Simulation summary

COTaW (No. 156) was studied in DFT-PBE, where its cell volume per atom equals 12.9 Å3/atom. N2NbZr (No. 141) was studied in DFT-r2SCAN, where its total density of states (TDOS) at E_F equals 0.433 states/eV per atom. Within GLLB-SC, normal spinel Ga2MgO4 is found to have a computed E_g of 6.39 eV. AlSiW6 (No. 200) was studied in SevenNet-l3i5 (machine-learned potential) (remark: without LO-TO splitting), where its highest phonon wavenumber at q = 0 (without LO–TO splitting) equals 350 cm-1. monoclinic AlNbO4 (No. 12) (-0.5% uniaxial strain along [100]) was studied in DFT-PBE, where its a-axis lattice constant equals 12.18 Å, its lattice constant b equals 3.795 Å, its lattice parameter c equals 6.541 Å, its crystal density equals 4.239 g/cm³, its mean NN distance equals 1.870 Å and its distance from aluminum to the closest atom in its first coordination shell equals 1.870 Å. When AlNbO4 (C2/m) is measured, a = 12.156, b = 3.735, c = 6.489 Å (X-ray powder diffraction, on the paper's own axes). Within DFT (LDA), 3R-NbS2 (No. 160) is found to have a cell volume per atom of 18.0 Å3/atom. Within PET-OMat-S (machine-learned potential), Cd5MgS2Se4 (P3m1) (remark: without LO-TO splitting) is found to have a highest phonon wavenumber at q = 0 (without LO–TO splitting) of 289 cm-1. Li2TaNbO6 (R3) was studied in LAK, where its directionally averaged hole effective mass (harmonic mean) equals 2.057 m_0. Within DFT-PBE, O4TaY (No. 115) (remark: doubtful) is found to have an electron effective mass of 0.69 m_0. AsITe2 (No. 51) was studied in DFT-PBEsol, where its cell volume per atom equals 31.1 Å3/atom. Hg2SeTe (No. 156) (on the lattice of Cd2SeTe) was studied in DFT-PBE, where its frequency of the lowest Γ-point optical mode (negative values denote imaginary frequencies) equals 16.40 cm-1. Within HSEsol, Ag2GeK2Se4 (No. 70) is found to have a computed smallest valence-to-conduction band gap at the same k-point of 1.938 eV. As2Ga2InSb (No. 156) was studied in PET-OMAD-S (machine-learned potential), where its formation energy equals -0.19 eV per atom. Within DFT (LDA), VWS2Se2 (P-6m2) is found to have a magnetic moment per atom of 0.10 μB/atom. Within DFT-PBE, NbO6Pb2Ti (No. 123) (at 20 GPa) is found to have an a-axis lattice constant of 5.512 Å, a lattice parameter c of 3.919 Å, a crystal density of 9.081 g/cm³, a mean NN distance of 2.105 Å, a distance from lead to the closest atom in its first coordination shell of 2.756 Å and a largest Pb–ligand distance in the first coordination shell of 2.764 Å. Y3AlO6 (Cm) was studied in DFT-PBEsol, where its distance from yttrium to the closest atom in its first coordination shell equals 2.105 Å and its largest Y–ligand distance in the first coordination shell equals 2.501 Å. Within PET-OMat-S (machine-learned potential), MoN2Nb (No. 187) is found to have a cell volume per atom of 10.6 Å3/atom. AgErOS (No. 119) was studied in SevenNet-l3i5 (machine-learned potential) (remark: without LO-TO splitting), where its highest phonon wavenumber at q = 0 (without LO–TO splitting) equals 403 cm-1. A sheet of Cl2Co (+2% uniaxial strain in its plane, at right angles to a shortest lattice vector) was studied in DFT-r2SCAN, where its largest local magnetic moment (spin contribution) equals 2.634 Bohr magnetons. Cd6S5Se (P3m1) was studied in DFT-PBEsol, where its elastic Debye temperature θ_D equals 212.5 K. AgPt2Zn (No. 123) (-2% biaxial strain in the (001) plane) was studied in DFT-PBE, where its frequency of the lowest Γ-point optical mode (negative values denote imaginary frequencies) equals 101.1 cm-1. HfO6Sr2Zr (No. 83) was studied in MACE-MPA-0 (machine-learned potential), where its frequency of the lowest Γ-point optical mode (negative values denote imaginary frequencies) equals 23.88 cm-1. Within rSCAN, AlBaHSi (No. 156) (+1% biaxial strain in the (0001) plane, other dimensions held) is found to have a computed E_g of 0.89 eV. CdTe3Zn2 (No. 119) (+1.5% shear strain between [001] and [110]) was studied in Stillinger-Weber (force field) (remark: without LO-TO splitting), where its highest phonon wavenumber at q = 0 (without LO–TO splitting) equals 270 cm-1.